rutile TiO2, at 6 GPa by GFN1-xTB (tight binding) → hole eff. mass (directional harmonic avg.) 0.827 m0 [measured: TiO2 (anatase, I41/amd) at ambient pressure: hole mass = 0.8 m_e]
CdZn5O6 in P3m1, -0.5% biaxial strain in the (0001) plane by GGA-PBE → unit-cell edge length a 3.314 Å, lattice parameter c 16.44 Å, density ρ 5.684 g cm⁻³, average nearest-neighbor distance 2.011 Å, minimum distance from Cd to its nearest neighbors 2.170 Å, largest Cd–ligand distance in the first coordination shell 2.241 Å
Ti3Nb2N5 in Immm, -1% biaxial strain in the (001) plane by r²SCAN → largest N–ligand distance in the first coordination shell 2.226 Å, strain along the (001) plane normal 0.886 %
LiNbO3 in C2/m, -0.5% biaxial strain in the (001) plane by HSE06@PBE → calculated smallest valence-to-conduction band gap at the same k-point 5.586 eV [measured: unstrained LiNbO3 (R3c): smallest direct gap = 4.0 eV (single crystal, 298 K, direct transition)]
Cs3ZnCl5 in I4/mcm, +3% uniaxial strain along [110], other dimensions held by GGA-PBE → m_e* 0.43 m0
TaC in P6_3/mmc, started as NiAs type by MACE-MPA-0 (machine-learned potential) → average volume per atom 11.6 Å^3/atom [measured: TaC (Fm-3m): volume = 11.04 Å³/atom (diffraction)]
VWSb2 in P-3m1 by GGA-PBEsol → total magnetic moment per atom 0.24 μB per atom
3C-SiC in F-43m by DFT-LDA (remark: doubtful: it includes the strain energy of another functional's geometry) → structural energy difference relative to the P63mc form 0.82 meV per atom
ZrMo3N4 in P-3m1, at 6 GPa by r²SCAN → average volume per atom 10.3 Å^3/atom
K2MnF4 in I4/mmm by rev-vdW-DF2+U → total magnetic moment per atom 0.00 μB per atom
hexagonal BN, +0.8% uniaxial strain along [11-20] by rev-vdW-DF2 → m_e* 0.52 m0
Sr2CaO3 in P-3m1, +2.4% biaxial strain in the (0001) plane by revPBE+D3 → lowest zone-center optical phonon frequency (negative if imaginary) 97.24 cm-1
ordered W0.5Mo1.5N in P-4m2, P-4m2 order with 33% unlike pairs by r²SCAN → N(E) within ~0.4 eV of E_F 0.601 states/eV per atom, ΔE vs. Pmm2 order 0.873 meV per atom
wurtzite AlN in P63mc by GGA-PBE → m_e* 0.30 m0
Na6SbBi in P-6m2 by r²SCAN → K_0 20 GPa
K2ScTa2O8 in P4/mmm by GGA-PBE → N(E) within ~0.4 eV of E_F 0.351 states/eV per atom
ordered In0.5Ga0.5P0.5As0.5 in Pm, -1.2% biaxial strain in the (100) plane by PET-MAD-S 1.6+D3(BJ) (machine-learned potential) → average volume per atom 23.5 Å^3/atom
La2ScTiO6 in P4/mmm, on the lattice of La2ScAlO6 by GGA-PBE → N(E) within ~0.2 eV of E_F 0.372 states/eV per atom
ordered In0.5Ga0.25Al0.25N in P2_1 by GGA-PBEsol → calculated smallest valence-to-conduction band gap at the same k-point 0.780 eV
ordered Zr0.6Ti0.4N in C2/m, +4.5% shear strain between [001] and [010] by MACE-MPA-0 (machine-learned potential) → E_strained − E_unstrained 9.866 meV per atom, shear component of the stress tensor 6.289 GPa
VFeCoGe in F-43m by GGA-PBE → E_f -0.22 eV/atom
rock-salt AgCl by DFT-LDA → unit-cell edge length a 5.355 Å, density ρ 6.201 g cm⁻³, average nearest-neighbor distance 2.677 Å, minimum distance from Cl to its nearest neighbors 2.677 Å, largest Cl–ligand distance in the first coordination shell 2.677 Å [measured: a = 5.54 Å (sodium chloride structure, 298 K), density = 5.6 g/cm³ (cerargyrite)]
Bi2Te2Se in R3m, +1.6% uniaxial strain along [1-100] by PBE+D3(BJ) → unit-cell edge length a 4.356 Å, lattice parameter c 29.32 Å, density ρ 7.854 g cm⁻³, average nearest-neighbor distance 3.025 Å, minimum distance from Bi to its nearest neighbors 2.909 Å, largest Bi–ligand distance in the first coordination shell 3.273 Å [measured: unstrained Bi2Te2Se (kawazulite, R-3m): density = 8.08 g/cm³ (calculated from X-ray cell)]
Au7Ag3Sn2Bi3 in P3m1, at 3 GPa by PET-OMat-S (machine-learned potential) → average volume per atom 22.8 Å^3/atom